{"formula": "rhombohedral Hg5Se4Te", "sg": "R3m", "case": "-2.4% [0001] uniaxial strain", "xc": "HSE", "calculated band gap [eV]": 0.0}
{"formula": "rhombohedral HgCd2S2Se", "sg": "R3m", "xc": "HISS+SOC", "calculated band gap [eV]": 1.2}
{"formula": "tetragonal CuAl3P2Se2", "sg": "P-4m2", "case": "ε_biax = +2% in the (001) plane, all other strains zero", "xc": "HSE", "calculated band gap [eV]": 2.0}
{"formula": "cubic tantalum iridium germanide (TaIrGe)", "sg": "F-43m", "xc": "evGW0@r²SCAN", "calculated band gap [eV]": 1.3, "measured": "band gap 1.64 eV (cubic half-Heusler (LiAlSi-type), ceramic, 300 K, UV-vis diffuse reflectance)"}
{"formula": "orthorhombic aluminum titanium tin oxide (Al4TiSnO10)", "sg": "Amm2", "xc": "HSE", "calculated band gap [eV]": 5.1}
{"formula": "cubic barium aluminum tantalum oxide (Ba2AlTaO6)", "sg": "Fm-3m", "case": "under 8 GPa", "xc": "HSE", "calculated band gap [eV]": 5.2}
{"formula": "cubic ruthenium silicide (Ru2Si)", "sg": "Fm-3m", "case": "under 4 GPa", "xc": "optB88-vdW", "calculated band gap [eV]": 0.0}
{"formula": "tetragonal Al2SiS", "sg": "I-42d", "case": "-1% [100] uniaxial strain", "xc": "PBE0", "calculated band gap [eV]": 2.4}